DFT results

When Ga$_2$PbBr$_6$ (#146) (under biaxial strain of -4.5% in the (0001) plane, other dimensions fixed) is calculated with r2SCAN+D3(BJ) (remark: without LO-TO splitting), the highest Γ-point phonon frequency is 316 cm-1. We ran DFT (PBEsol) on TaNbMo$_8$ (#65) (under biaxial strain of +2% in the (001) plane, other dimensions fixed) (remark: without LO-TO splitting) and found that its highest Γ-point phonon frequency is 251 cm-1. We ran r2SCAN meta-GGA on GaAlAsSb (#25) ((001)-plane biaxial strain: -0.5%) (remark: without LO-TO splitting) and found that its highest Γ-point phonon frequency is 352 cm-1. When Ba2SrCaS4 (P2/m) (+0.75% uniaxial strain along [100]) is calculated with DFT (PBEsol) (remark: without LO-TO splitting), the highest Γ-point phonon frequency is 246 cm-1. When strontium gallate (SrGa$_2$O$_4$) (#62) is calculated with r2SCAN meta-GGA (remark: without LO-TO splitting), the highest Γ-point phonon frequency is 636 cm-1. When Cu2ZrP2 (P-3m1) (+4.5% uniaxial strain along [0001]) is calculated with HSE06 hybrid DFT (remark: without LO-TO splitting), the highest Γ-point phonon frequency is 320 cm-1. We ran PET-MAD-S 1.6+D3(BJ) (machine-learned potential) on SiH$_3$I (#31) (in the SiH$_3$Br lattice) (remark: without LO-TO splitting) and found that its highest Γ-point phonon frequency is 2313 cm-1. When SrTaP$_2$O$_8$ (#12) ((001)-plane biaxial strain: -1%) is calculated with DFT (PBEsol) (remark: without LO-TO splitting), the highest Γ-point phonon frequency is 1175 cm-1. We ran DFT (PBEsol) on half-Heusler TiPdGe (under biaxial strain of +1.5% in the (110) plane, other dimensions fixed) (remark: without LO-TO splitting) and found that its highest Γ-point phonon frequency is 239 cm-1. When CsNaGe$_2$F$_6$ (#6) is calculated with HSE06 hybrid DFT (remark: without LO-TO splitting), the highest Γ-point phonon frequency is 568 cm-1. When tantalum disulphide (TaS$_2$) (#166) (uniaxial [1$\bar{1}$00] strain of -1.6%) is calculated with rVV10 (remark: without LO-TO splitting), the highest Γ-point phonon frequency is 363 cm-1. In experiments on unstrained TaS2 (2H, P63/mmc), the highest zone-centre phonon is 400 cm⁻¹ (Raman spectroscopy). When Cd$_4$Zn$_4$S$_5$Se$_3$ (#156) is calculated with PET-MAD-S 1.6 (machine-learned potential) (remark: without LO-TO splitting), the highest Γ-point phonon frequency is 336 cm-1. When NaTlFe$_2$O$_4$ (#5) is calculated with DFT (PBEsol) (remark: without LO-TO splitting), the highest Γ-point phonon frequency is 668 cm-1. When Sn$_6$Si$_3$Ge (#160) (under 6 GPa) is calculated with PET-OMAD-S (machine-learned potential) (remark: without LO-TO splitting), the highest Γ-point phonon frequency is 392 cm-1. When Pb$_6$SSe$_3$Te$_2$ (#25) is calculated with SevenNet-0 (machine-learned potential) (remark: without LO-TO splitting), the highest Γ-point phonon frequency is 164 cm-1. We ran DFT (PBEsol) on NiSiP (#216) (remark: without LO-TO splitting) and found that its highest Γ-point phonon frequency is 266 cm-1. When Ni$_5$CuAl$_4$ (#123) is calculated with DFT (PBEsol) (remark: without LO-TO splitting), the highest Γ-point phonon frequency is 369 cm-1. We ran DFT (PBEsol) on Ba2ZrSnO6 (Fm-3m) (remark: without LO-TO splitting) and found that its highest Γ-point phonon frequency is 767 cm-1. When LiCuGa2Se2S2 (C2) (-2.4% biaxial strain in the (010) plane) is calculated with r2SCAN meta-GGA (remark: without LO-TO splitting), the highest Γ-point phonon frequency is 426 cm-1. When ZrRuFeSn (#216) (uniaxial [110] strain of +2.4%) is calculated with r2SCAN meta-GGA (remark: without LO-TO splitting), the highest Γ-point phonon frequency is 230 cm-1. We ran DFT (PBEsol) on LaAgCdSb$_2$ (#156) (under 2 GPa) (remark: without LO-TO splitting) and found that its highest Γ-point phonon frequency is 157 cm-1. When Sc$_4$Si$_3$GeO$_{14}$ (#6) is calculated with MACE-MPA-0 (machine-learned potential) (remark: without LO-TO splitting), the highest Γ-point phonon frequency is 984 cm-1. When gupeiite (triiron silicide) (uniaxial [110] strain of -1.2%) is calculated with HSE06 hybrid DFT (remark: without LO-TO splitting), the highest Γ-point phonon frequency is 333 cm-1. We ran rVV10 on SnH4 (C2/c) (at 3 GPa) (remark: without LO-TO splitting) and found that its highest Γ-point phonon frequency is 1898 cm-1. When Ta3Mn (Cmmm) (on the lattice of W3Mn) is calculated with r2SCAN meta-GGA (remark: without LO-TO splitting), the highest Γ-point phonon frequency is 274 cm-1. When Mg$_3$Pd$_2$In (#123) is calculated with MACE-MPA-0 (machine-learned potential) (remark: without LO-TO splitting), the highest Γ-point phonon frequency is 266 cm-1. When La$_6$Cu$_3$Ni (#38) is calculated with PET-OMAD-S (machine-learned potential) (remark: without LO-TO splitting), the highest Γ-point phonon frequency is 128 cm-1. We ran DFT (PBEsol) on TaPd$_6$Sb (#123) (remark: without LO-TO splitting) and found that its highest Γ-point phonon frequency is 207 cm-1. We ran DFT (PBEsol) on CuNi$_2$Co$_3$ (#123) (in the PtNi$_2$Co$_3$ lattice) (remark: without LO-TO splitting) and found that its highest Γ-point phonon frequency is 245 cm-1. When Ca$_2$CdSbBi (#36) is calculated with r2SCAN meta-GGA (remark: without LO-TO splitting), the highest Γ-point phonon frequency is 226 cm-1. We ran PET-OMat-S (machine-learned potential) on MgLu$_2$SiO$_6$ (#148) (remark: without LO-TO splitting) and found that its highest Γ-point phonon frequency is 737 cm-1. We ran DFT (PBEsol) on SnTaNbO$_6$ (#8) ((001)-plane biaxial strain: +0.5%) (remark: without LO-TO splitting) and found that its highest Γ-point phonon frequency is 805 cm-1.